Within HSE06@PBE, the (010) surface of MgCdZnO3 in Cm (8.3 Å film) is found to have an EA of 4.14 eV.
An atomically thin sheet of CdI2-type SnSe2 (5 layers) was studied in r²SCAN, where its EA equals 5.34 eV. Measurements on SnSe2 (P-3m1) find an electron affinity of 5.18 eV (n-type).
A (001) surface slab of Sc2InN3 (about 10 Å thick ({110} on the underlying cubic axes)) was studied in HSE06, where its EA equals 2.57 eV.
The (100) surface of BAlN2 in Pmn21 (12.7 Å film) was studied in PBE, where its EA equals 2.23 eV.
The (001) surface of HfOS in P213 (5.6 Å film) was studied in PBEsol, where its EA equals 3.08 eV.
Within r2SCAN+D3(BJ), an atomically thin sheet of 2H-SnS2 (4 layers) is found to have an EA of 5.21 eV. When SnS2 (P-3m1) is measured, the electron affinity is 4.16 eV (single crystal, 300 K, slight surface contamination, possible band bending, XPS and IPES).
A sheet of BiSbSe3 in R3m (1 layer) was studied in optB86b-vdW, where its EA equals 5.11 eV.
A (110) surface slab of AlP (about 10 Å thick, with As for the outermost P) was studied in PBE, where its EA equals 4.69 eV.
Within RPBE, the (100) surface of β-Ga2O3 in C2/m (18.2 Å film) is found to have an EA of 4.72 eV. Measurements on it find an electron affinity of 4 eV (single crystal, (100) face, photoemission spectroscopy).
The (110) surface of SnSiO4 in C2221 (15.4 Å film) was studied in r²SCAN, where its EA equals 5.40 eV.
An atomically thin sheet of HfTiSSe3 in Pm (1 layer) was studied in r2SCAN+rVV10, where its EA equals 5.46 eV.
The (11-20) surface of K4ZnPAs in R3m (11.3 Å film) was studied in MS2, where its EA equals 1.99 eV.
Within PBE, the (10-10) surface of ordered ZnS0.5Se0.5 in P63mc (10.3 Å film) is found to have an EA of 4.00 eV.
Within PBE, the (11-20) surface of ordered Sn0.25Si0.75 in R3m (6.1 Å film, hydrogen-capped) is found to have an EA of 3.39 eV.
Within PBEsol, the (11-20) surface of AgHF2 in R-3m (5.6 Å film) is found to have an EA of 3.92 eV.
The (010) surface of brookite TiO2 in Pbca (9.2 Å film) was studied in PBEsol, where its EA equals 5.31 eV. Measurements on TiO2 (phase not stated) find an electron affinity of 3.9 eV.
A Cd substitutional on Al (next to 1 Al and 3 S) in a sheet of ordered AlSe0.5S0.5 (4.17% Cd) was studied in RPBE (remark: doubtful), where its EA equals 5.39 eV.
The (001) surface of diamond cubic Si in Fd-3m (6.8 Å film, hydrogen-capped) was studied in PBE, where its EA equals 3.62 eV.
Within r2SCAN+D3(BJ), an atomically thin sheet of Nb2SeS3Br4 in Cm (3 layers) is found to have an EA of 4.24 eV.
Within revPBE, the (11-20) surface of CuInO2 in P3m1 (5.1 Å film) is found to have an EA of 4.48 eV.
Within LDA, an atomically thin sheet of LiOH in P4/nmm (3 layers) is found to have an EA of 1.20 eV.
The (110) surface of Li4C2PN3 in Amm2 (4.0 Å film) was studied in HSE06@PBE, where its EA equals 1.41 eV.
The (010) surface of AgBiO2 in C2/m (8.8 Å film) was studied in PBE+D3(BJ), where its EA equals 3.30 eV.
An atomically thin sheet of ordered Hf0.75Ti0.25S2 was studied in SCAN, where its EA equals 5.48 eV.
The (0001) surface of β-Si3N4 (4.4 Å film) was studied in PBE, where its EA equals 4.57 eV. In experiments on Si3N4 (amorphous), the electron affinity is 2 eV.
Within HSE06, the (001) surface of tetragonal Cu2S (5.2 Å film) is found to have an EA of 3.05 eV. Experiment gives Cu2S (phase not stated) an electron affinity of 4.4 eV.
The (11-20) surface of InAlPAs in R3m (4.1 Å film) was studied in r²SCAN, where its EA equals 3.61 eV.
A sheet of ZrPtS2Se2 in Pm (1 layer) was studied in PBE0@PBE (remark: doubtful), where its EA equals 4.40 eV.
Within r2SCAN+D3(BJ), an atomically thin sheet of Sb2Se2Te in R3m (3 layers) (remark: doubtful) is found to have an EA of 4.13 eV.
Within LDA, the (11-20) surface of Sn2SiC in R3m (3.8 Å film) is found to have an EA of 4.40 eV.
An atomically thin sheet of WTeSe in C2/m (2 layers) was studied in rev-vdW-DF2, where its EA equals 3.66 eV.
Within PBE+SOC, the (110) surface of rock-salt PbSe in Fm-3m (8.6 Å film) is found to have an EA of 3.84 eV. In the lab, PbSe (Fm-3m) shows an electron affinity of 4.2 eV.